Simulation summary

* (10-10)-oriented GaIr3Y2 surface in P63/mmc, 4.7 Å film: HISS calculated band gap 0.00 eV
* kesterite ZnCu2GeS4, P_Zn, 1 in 5: r2SCAN calculated widest gap near the Fermi level 0.474 eV, calculated gap between filled and empty levels 0.474 eV; vs lab value: undoped ZnCu2GeS4 (I-4): band gap = 2.07 eV (300 K, optical transmission)
* Cu11CaSi in P-1, V_Cu (q = 0) (next to 1 Ca, 12 Cu and 1 Si), 26-atom cell: LDA density of states within about 0.4 eV of the Fermi level 0.321 states/eV per atom
* Sr2P in Fd-3m, (001) surface, 9.3 Å film: PBEsol work function 2.70 eV
* NiSrSi3 in I4mm: MGGAC density of states within about 0.2 eV of the Fermi level 0.305 states/eV per atom
* La2Au3Cu in Pmm2: r2SCAN density of states within about 0.4 eV of the Fermi level 0.667 states/eV per atom
* ordered W0.5Mo0.5S1.5Se0.5 in Cm, sheet, 2 layers: r²SCAN+D3(BJ)-ATM (remark: doubtful) electron affinity 4.77 eV
* GeTiTe3 in R-3: rVV10 lattice constant a 7.008 Å, lattice constant c 20.75 Å, density 5.682 g/cm³, mean distance to the nearest neighbour 2.663 Å, mean spacing of the layers 6.916 Å
* (110)-oriented SrH4N2 surface in I41/amd, 7.7 Å film: rSCAN electron affinity 1.67 eV
* InRh2Mn in Fm-3m, Zn_In, 1 in 8: r2SCAN (remark: not the ground state) density of states within about 0.4 eV of the Fermi level 0.650 states/eV per atom, spin polarisation near the Fermi level 39.88 %, net spin moment of the cell 36.86 μB, largest spin moment on one atom 4.089 μB
* alpha-Bi8K2Se13: r2SCAN calculated widest gap near the Fermi level 1.125 eV, calculated gap between filled and empty levels 1.125 eV; vs lab value: Bi8K2Se13 (β, P21/m): optical gap = 0.54 eV (approximate value, optical)
* ordered Ta0.2Nb0.8C in R-3m, V_Nb (q = 0) (site 2 of 2), 40-atom cell: r2SCAN mean outward shift of the defect site's first shell of neighbours 0.044 Å, largest shift of a host atom 0.099 Å
* Cr3Cu2SbS8 in R-3m, Fe_Cu, 1 in 4: PBEsol density of states within about 0.4 eV of the Fermi level 0.395 states/eV per atom, spin polarisation near the Fermi level 16.71 %, net spin moment of the cell 20.23 μB, largest spin moment on one atom 2.938 μB
* (100)-oriented TiCaF6 surface in C2/m, 4.1 Å film: optB88-vdW ionization energy 8.95 eV
* Hf2PtSe3Te3, S substituting for Se (site 2 of 3) in a sheet, 1 in 9: PBEsol (remark: doubtful) electron affinity 4.35 eV
* SnTiSrBaO6 in F-43m: SevenNet-l3i5 (machine-learned potential) formation energy -2.65 eV/atom
* Pt3Mo7W2 in Pm, Ti_Mo (site 3 of 4), 1 in 14: HSE06 density of states within about 0.4 eV of the Fermi level 0.638 states/eV per atom
* Cs3GeF7 in P4/mbm, Sb_Ge, 1 in 4: r²SCAN+D3(BJ) net spin moment of the cell 1 μB, largest spin moment on one atom 0.227 μB
* (010)-oriented Al5NiRh6 surface in Cmmm, 12.6 Å film: r2SCAN density of states within about 0.2 eV of the Fermi level 0.413 states/eV per atom, spin polarisation near the Fermi level -26.97 %, largest spin moment on one atom 1.002 μB
* B2NP in R3m, V_B (q = 0) (site 1 of 4), 32-atom cell: r2SCAN (remark: doubtful: the result may have an error that comes from the set-up or the analysis) mean outward shift of the defect site's first shell of neighbours 0.160 Å
* (100)-oriented Sn2Ge3C surface in Imm2, 7.8 Å film: HISS (remark: doubtful: it includes the strain energy of another functional's geometry) surface energy 0.67 J/m2
* Ta4MnSi in P4/mcc: PBEsol calculated band gap 0.00 eV
* (001)-oriented Al2CoHf surface in Cmcm, 16.5 Å film: r2SCAN mean distance to the nearest neighbour 2.454 Å, distance between the film's outermost nuclei 15.68 Å, shortest distance between two atoms 2.376 Å
* Al3AsSb2 in P63mc: LDA calculated smallest direct gap 0.322 eV
* CdNa2SiSe4 in I-4, vanadium-on-silicon substitution, 1 in 4: PBEsol (remark: doubtful) calculated widest gap near the Fermi level 1.103 eV
* Bi2AuAgCs4 in C2/m: PBEsol energy of mixing from Cs2AuBi and Cs2AgBi in the Cmcm structure 1.721 meV/atom
* Fe2PdNi5 in I4/mmm: PBEsol bulk modulus 218 GPa
* (110)-oriented Ga3Co4Ge surface in P4/mmm, 10.0 Å film: LDA (remark: doubtful: it includes the strain energy of another functional's geometry) surface energy 1.71 J/m2
* (001)-oriented Nb2Ti5 surface in C2/c, 5.4 Å film: r2SCAN (remark: doubtful: the cells may differ in a second way, such as a distortion that only some of them made, so their differences needn't come from the stated change) distance between the film's outermost nuclei 4.601 Å
* Ba2Sr6Ca in C2/m: HSEsol calculated band gap 0.00 eV
* TiS in I41md: SevenNet-0 (machine-learned potential) volume 14.9 Å³/atom; vs lab value: TiS (R-3m): volume = 14.86 Å³/atom (diffraction)
* HgAg2GeO2Te2 in C2: r2SCAN bulk modulus 58 GPa